DFT results

DFT (PBE) predicts that orthorhombic Cs2 Mn1 S2 (Ibam, orthorhombic) has a volume of 33.3 A^3/atom. In the lab, it shows a volume of 33.54 Å³/atom (diffraction).

HSE06 hybrid DFT gives tetragonal Br3 Cs1 Sr1 (P4/mbm, tetragonal) a magnetic moment per atom of 0.00 μB per atom.

r2SCAN meta-GGA gives monoclinic Co2 Ga1 Mn4 Zn1 (C2, monoclinic) a volume of 13.0 A^3/atom.

r2SCAN meta-GGA predicts that monoclinic Ga2 In1 Os1 (Pc, monoclinic) has a magnetic moment per atom of 0.00 μB per atom.